- CBrN [Imm2]: LDA orientationally averaged effective hole mass (harmonic average) 1.212 m_e
- C2H2Cl4 [P2_1/c]: r2SCAN+rVV10 (remark: doubtful) CBM effective mass 7.91 m_e
- inverse Heusler Mn2CoGe: TM (remark: doubtful) net magnetization 0.75 μB per atom [expt.: saturation moment per atom = 0.7475 μB (polycrystal, 5 K, SQUID)]
- Co4CuPt3 [Cm]: PBEsol net magnetization 1.02 μB per atom
- Mg2HgZnSeTe3 [Pmm2]: PBEsol theoretical density 5.263 g/cm^3, average nearest-neighbor distance 2.615 angstrom, lattice constant a 4.420 angstrom, lattice parameter b 8.872 angstrom, lattice constant c 6.246 angstrom, average Mg-site bond length (4 nearest neighbors) 2.726 angstrom
- MgCdZn4O6 [P3]: MACE-MPA-0 (machine-learned potential) V/N 13.0 Å³ per atom
- V2Si [I4/mmm]: PBEsol+DMFT maximum dynamically screened moment of a d shell in the paramagnetic state 0.129 μ_B, maximum instantaneous local moment of a d shell 1.852 μ_B, ratio of the quasiparticle effective mass to the band mass 1.248
- Na2CdSnCl6 [R3]: PBEsol lowest zone-center optical phonon frequency (negative if imaginary) 65.22 cm⁻¹
- Au3Ga [Pnma]: r2SCAN (remark: doubtful: it includes the strain energy of another functional's geometry) energy relative to the Immm phase -31.38 meV per atom
- Cr4Cu2CN [Pmm2], +1.5% strain along [001], no Poisson relaxation: PBEsol+DMFT (remark: doubtful: differences from other cells or methods may come from unequal k-meshes, smearings or other settings) maximum dynamically screened moment of a d shell in the paramagnetic state 1.178 μ_B, maximum instantaneous local moment of a d shell 2.394 μ_B, ratio of the quasiparticle effective mass to the band mass 1.791
- H4SnNCl3 [R3], in the H4SnNBr3 lattice: HSE06 average nearest-neighbor distance 1.611 angstrom, d_avg (Cl site to first-shell neighbours) 2.271 angstrom
- Li2HgSiSSe3 [Cm]: r2SCAN-L CBM effective mass 0.21 m_e
- Sr2BiNbO6 [C2/m]: r2SCAN orientationally averaged effective hole mass (harmonic average) 0.457 m_e, isotropic shear modulus μ (Hill approximation) 51.87 GPa, aggregate Young's modulus Y (VRH) 138.2 GPa, Poisson's ratio ν_H in the Hill approximation 0.332, aggregate compressional wave velocity V_P 5.667 km/s
- Fe2OsB3 [R32]: PET-OMat-S (machine-learned potential) incompressibility 297 GPa
- BaSrRhGe [R3m], -3% biaxial strain in the (0001) plane: r2SCAN density of electronic states g(E) within roughly 0.2 eV on either side of the Fermi level 0.964 states/eV per atom, strain energy per atom 18.94 meV per atom, average in-plane stress (tensile positive) -3.024 GPa
- BaAg2SiSe2Te2 [Fmm2]: WC (remark: doubtful: the gap is so narrow that the bands may be inverted) CBM effective mass 0.14 m_e
- Mg2MnSe3 [Imm2]: PBEsol V/N 25.5 Å³ per atom
- C4H12Cl2CoN20 [P4nc], at 8 GPa: HSE06 net magnetization 0.03 μB per atom
- Ba2CdAs2 [Ibam], [001]–[010] shear strain: +4.5%: HSE06 computed band gap E_g 1.28 eV
- MgLa2FeS6 [R-3]: PBEsol V/N 19.6 Å³ per atom
- TiVPb2S8 [P-3m1], in the TiVSn2S8 lattice: r2SCAN density of electronic states g(E) within roughly 0.4 eV on either side of the Fermi level 0.316 states/eV per atom, spin polarization ratio near the Fermi energy 56.48 %, maximum site-projected spin moment 1.295 μ_B
- NaBeSb [P4/nmm], in the NaBeAs lattice: HSE06 computed band gap E_g 0.82 eV
- LaMnTiSi2 [I-4m2]: LDA formation energy per atom -0.59 eV/atom
- HfReSe3Te [P3m1]: vdW-DF2 net magnetization 0.16 μB per atom